Simulation summary

| Crystal | Symmetry | Case | Functional | Remark | Result | measured |
|---|---|---|---|---|---|---|
| CuSe2O5 | C2/c, No. 15 | +0.75% biaxial strain parallel to (010) | rev-vdW-DF2 | not the ground state | largest local spin magnetic moment μ_spin 0.570 μ_B; energy relative to the unstrained structure 0.061 meV/atom; ⟨σ∥⟩ (tension positive) 0.325 GPa | CuSe2O5 (C2/c): ordered moment = 0.52 μB (for Cu, at 6 K, by neutron diffraction, on a single crystal) |
| CdCl2-type NiCl2 | - | 4.5 GPa | LDA+U | - | largest local spin magnetic moment μ_spin 1.530 μ_B | NiCl2 (R-3m) at ambient pressure: ordered moment = 2.11 μB (for Ni) |
| GdB6 | Pm-3m, No. 221 | 2.5 GPa | SCAN | - | largest local spin magnetic moment μ_spin 6.784 μ_B | GdB6 (Pm-3m) at ambient pressure: ordered moment = 6.9 μB (for Gd, neutron diffraction) |
| CoMgO2 | Pmmm, No. 47 | - | LDA | - | largest local spin magnetic moment μ_spin 2.215 μ_B | - |
| AlNiLa2O6 | P4/mmm, No. 123 | - | PBEsol | doubtful | largest local spin magnetic moment μ_spin 0.279 μ_B | - |
| NiZrB | Pmmn, No. 59 | - | PBE | - | largest local spin magnetic moment μ_spin 0.000 μ_B | - |
| SnFeCu2S4 | Fmm2, No. 42 | - | LDA | - | largest local spin magnetic moment μ_spin 2.807 μ_B | - |
| Sn3Cr5Li4O16 | Cm, No. 8 | - | PBE+U | - | largest local spin magnetic moment μ_spin 2.980 μ_B | - |
| Mn2CoLiO6 | C2/m, No. 12 | - | PBE+U | - | largest local spin magnetic moment μ_spin 3.170 μ_B | - |
| LiNiSnO4 | Imma | - | PBE+U | - | largest local spin magnetic moment μ_spin 1.260 μ_B | - |
| VCsSi2O6 | Pmn21, No. 31 | - | PBE+U | - | largest local spin magnetic moment μ_spin 1.890 μ_B | - |
| VMnCuF6 | P42nm, No. 102 | - | r²SCAN | - | largest local spin magnetic moment μ_spin 4.613 μ_B | - |
| Ge2MoCrTe6 | - | free-standing 2D crystal, both in-plane lattice constants changed by +1% | PBE | - | largest local spin magnetic moment μ_spin 3.173 μ_B; energy relative to the unstrained structure 1.610 meV/atom; average in-plane stress σ2D (+ tensile, − compressive) 0.640 N/m | - |
| MnCsI3 | P63/mmc, No. 194 | - | r²SCAN | - | largest local spin magnetic moment μ_spin 4.460 μ_B | ordered moment = 3.7 μB (powder, for Mn, neutron diffraction) |
| MnTiSr2O6 | Fm-3m, No. 225 | - | TPSS | not the ground state | largest local spin magnetic moment μ_spin 2.563 μ_B | - |
| Al3NiGd2 | P63/mmc, No. 194 | - | PBE+U | - | largest local spin magnetic moment μ_spin 7.040 μ_B | - |